PbTiSe₃ in No. 38 was studied in MACE-MPA-0 (machine-learned potential), where its formation energy equals -0.71 eV/atom.
Within HISS, SrEuPd2As2 in Imm2 is found to have a magnetic moment of 1.15 μB/atom.
Within DFT (PBEsol), Eu2H3F in P-3m1 is found to have a transverse speed of sound in a polycrystal of 1.968 km/s and an elastic Debye temperature of 283.8 K.
Within PET-OMAD-S (machine-learned potential), VNiSi in No. 62 (shear strain of +0.75% between the [001] and [100] directions) is found to have an energy relative to the unstrained cell of 0.205 meV/atom and a shear stress of 0.725 GPa.
In experiments on Ti3C2Si (P63/mmc), the volume is 11.89 Å³/atom (diffraction). Within r2SCAN+rVV10, alpha-Ti₃C₂Si is found to have a volume of 11.9 Å³/atom.
TlTaF6 in R-3m was studied in PET-MAD-S 1.6 (machine-learned potential), where its elastic constant C11 equals 26.53 GPa, its elastic constant C12 equals 12.43 GPa, its elastic constant C13 equals 8.80 GPa, its elastic constant C33 equals 26.34 GPa and its elastic constant C44 equals 0.71 GPa.
When unstrained SnSe (orthorhombic layered Pmcn, Pnma) is measured, the smallest direct gap is 1.05 eV (300 K, polarised white-light reflection/transmission). orthorhombic SnSe in No. 62 (shear strain of +1.2% between the [100] and [010] directions) was studied in hybrid DFT (HSE06), where its calculated smallest direct gap equals 1.410 eV and its median energy of the optical transitions equals 3.446 eV.
In experiments on TaN (P-6m2), the volume is 10.78 Å³/atom (diffraction). WC-type TaN was studied in hybrid DFT (HSE06), where its volume equals 10.7 Å³/atom.
Within WC, AgSnCl3 in P1 is found to have a hole mass (harmonic mean over directions) of 1.246 m_e.
In experiments on unstrained Fe0.5Ni0.5 (alloy, Fm-3m), the ordered moment is 2.54 μB (single crystal, for Fe, 300 K, disordered, neutron scattering). In experiments on unstrained FeNi (L1_0, P4/mmm), the magnetic anisotropy constant is 1.3 MJ/m³ (298 K). Within DFT-LDA, FeNi in No. 51 (with the lattice vectors of FePd) is found to have a density of states within about 0.2 eV of the Fermi level of 1.072 states/eV per atom, a mean Fermi velocity of 2.600 10⁵ m/s, a spin polarisation near the Fermi level of -66.63 %, a largest spin moment on one atom of 2.691 μB, a magnetocrystalline anisotropy (positive for an easy axis) of 0.072 meV/atom and a magnetocrystalline anisotropy per volume (positive for an easy axis) of 0.910 MJ/m³.
Within B1WC, PbSnTe₂ in No. 10 is found to have a calculated band gap of 0.54 eV.
In5BP4Sb2 in Pm was studied in PET-OMAD-S (machine-learned potential), where its shear modulus (Hill average) equals 28.73 GPa, its Young's modulus (Hill average) equals 74.64 GPa, its Poisson's ratio (Hill average) equals 0.299, its Vickers hardness (empirical estimate) equals 4.339 GPa, its longitudinal speed of sound in a polycrystal equals 4.382 km/s and its transverse speed of sound in a polycrystal equals 2.347 km/s.
Within MACE-MPA-0 (machine-learned potential), Ba3Sc2Cu2O5S2 in I4/mmm (-1% biaxial strain in the (110) plane) is found to have an energy relative to the unstrained cell of 1.704 meV/atom and a mean in-plane stress, positive in tension of -1.617 GPa.
CrC in No. 225 was studied in DFT (PBEsol), where its volume equals 8.2 Å³/atom.
SrMgCdSi₂ in No. 131 was studied in DFT (PBEsol), where its volume equals 21.9 Å³/atom.
Li₃TaS₃Te in No. 160 was studied in DFT (PBEsol), where its hole mass (harmonic mean over directions) equals 1.709 m_e, its shear modulus (Hill average) equals 5.96 GPa, its Young's modulus (Hill average) equals 15.16 GPa, its elastic constant C11 equals 19.91 GPa and its elastic constant C12 equals 5.77 GPa.
Within OFR2, Zr₃NbMg₂C₂ in No. 156 (P3m1-ordered, unlike-pair fraction 17%) is found to have a calculated band gap of 0.00 eV.
Al5PAs4 in R-3m was studied in DFT (r2SCAN), where its formation energy equals -0.28 eV/atom.
Within vdW-DF2, Mg₃Cd₂HgTe₆ in No. 8 (-3% [100] uniaxial strain) is found to have an electron effective mass of 0.09 m_e.
Within DFT (PBEsol), a 2D sheet of PbFBr is found to have an electron effective mass of 0.41 m_e.
Within M06-SX, In₃GaTeSe₂S in No. 10 is found to have a calculated band gap of 1.33 eV.
HfSnPt2Se8 in P2/m was studied in r2SCAN+rVV10, where its shortest distance from Sn to its first shell of neighbours equals 2.649 Å and its longest distance from Sn to its first shell of neighbours equals 2.699 Å.
BaZrF6 in Fm-3m (-2.25% biaxial strain in the (110) plane, other dimensions held) was studied in HSE06+BSE, where its binding energy of the lowest direct exciton equals 3.780 eV, its energy of the lowest bright exciton equals 6.469 eV, its onset of strong absorption (10 per μm) equals 6.842 eV, its reflectance at 589 nm equals 3.492 % and its refractive index at 589 nm equals 1.460.
Within hybrid DFT (HSE06), AlRuNi₂C in No. 123 is found to have an elastic constant C33 of 583.2 GPa, an elastic constant C44 of 96.76 GPa, a Poisson's ratio (Hill average) of 0.312, a longitudinal speed of sound in a polycrystal of 7.050 km/s, a transverse speed of sound in a polycrystal of 3.688 km/s and an elastic Debye temperature of 550.9 K.
Within PBEsol+SOC, Ba₂NiCuAs₂ in No. 187 is found to have a density of states within about 0.2 eV of the Fermi level of 0.536 states/eV per atom.
Cu₇PtAu in No. 44 (ε_biax = +2.4% in the (100) plane) was studied in PET-MAD-S 1.6 (machine-learned potential), where its energy relative to the unstrained cell equals 10.63 meV/atom and its mean in-plane stress, positive in tension equals 5.522 GPa.
Within r2SCAN+D3(BJ), tetragonal urea (CH₄N₂O) (external pressure of 3 GPa) is found to have an electron effective mass of 0.75 m_e.
Within DFT (PBEsol), SnHgZn₂S₄ in No. 121 (ε_biax = -2% in the (001) plane) is found to have a volume of 23.3 Å³/atom.
Ruddlesden-Popper Ba₂SnO₄ was studied in DFT (r2SCAN), where its shear modulus (Hill average) equals 55.93 GPa, its Young's modulus (Hill average) equals 143.5 GPa, its elastic constant C11 equals 197.5 GPa, its elastic constant C12 equals 56.51 GPa and its elastic constant C13 equals 71.17 GPa.
Within DFT-LDA, CdTa₂O₆ in No. 136 is found to have a calculated band gap of 2.66 eV.
Within DFT (r2SCAN), Pb₃Be₂S₅ in No. 12 is found to have a formation energy of -0.58 eV/atom.
Within r2SCAN+D3(BJ), Hf₄O₄TeS₃ in No. 107 is found to have a hole mass (harmonic mean over directions) of 0.493 m_e and a median energy of the optical transitions of 5.876 eV.